Compound; Space group; Case; Functional; Result; lab value
cubic ordered In0.75Al1.25O3; Ia-3d, cubic; -; HSE06; "calculated least direct gap 4.32 eV; density 5.40 g/cm³; energy above competing phases 58 meV/atom"; -
monoclinic LaAc4Pt4; C2/m, monoclinic; -; r²SCAN; "density 10.34 g/cm³; energy above competing phases 9 meV/atom; cohesive energy 5.69 eV/atom; states at Fermi level 0.55 per eV per atom"; -
monoclinic NbSeSCl2; C2/m, monoclinic; -; r²SCAN+rVV10; "density 4.04 g/cm³; energy above competing phases 1 meV/atom; cohesive energy 4.26 eV/atom"; -
monoclinic Mn13Ge2; C2/m, monoclinic; double counting: fixed, bands: r2scan, kelvin: 600, wavelength: 5000; r²SCAN+DMFT at 600 K with a fixed double counting, paramagnetic, from the conductivity under 0.5 eV; plasma energy of the conductivity under 0.5 eV by DMFT 3.75 eV; -
Hf3AlC2 MAX phase; P63/mmc, hexagonal; -; r²SCAN; "density 10.65 g/cm³; energy above competing phases -1 meV/atom; cohesive energy 7.22 eV/atom; states at Fermi level 0.22 per eV per atom"; density 10.65 g/cm³ (theoretical density from lattice parameters)
tetragonal HoPd5As; P4/mmm, tetragonal; -; r²SCAN; volume 16.7 Å³ per atom; -
tetragonal Cu2FeI4; I-42m, tetragonal; -; r²SCAN+rVV10; "density 5.37 g/cm³; energy above competing phases 44 meV/atom; cohesive energy 2.92 eV/atom"; -
tetragonal CsZn4P3; P4/mmm, tetragonal; -; strained cells' levels (r²SCAN, without spin-orbit coupling); electrons' deformation potential 6.1 eV; -
orthorhombic CuHg2InS4; Pmn21, orthorhombic; -; r²SCAN; magnetic moment 0.00 μB per atom; -
rhombohedral Al3CrO6; R3, rhombohedral; -; HSE06, on the structure from r²SCAN; electronic permittivity 3.54; -
Cu3VSe4; P-43m; (100) surface; r²SCAN+rVV10; ionization energy 4.52 eV; -
rhombohedral AgScS2; R3m, rhombohedral; -; r²SCANh; calculated band gap 2.18 eV; -
CsCl-type CdO; -; -; r²SCAN; volume 12.1 Å³ per atom; CdO (Fm-3m): volume 12.95 Å³/atom (diffraction)
tetragonal ordered CaTe0.8S0.2; I-4m2, tetragonal; -; HSEsol; formation energy -1.68 eV per atom; -
rhombohedral InCr(BO3)2; R-3, rhombohedral; -; Boltzmann equation in r²SCAN+U; "share of the lattice thermal conductivity that is tunnelling between modes at 300 K by the Boltzmann equation in r2SCAN+U 1.15 %; mean width of the phonons, as a share of their frequency, at 300 K by the Boltzmann equation in r2SCAN+U 0.71 %"; -
wollastonite (CaSiO3); P-1; -; r²SCANh; "electronic permittivity 2.64; lowest optical vibration at Γ 82 cm⁻¹; highest vibration at Γ, with the longitudinal shift 1149 cm⁻¹"; -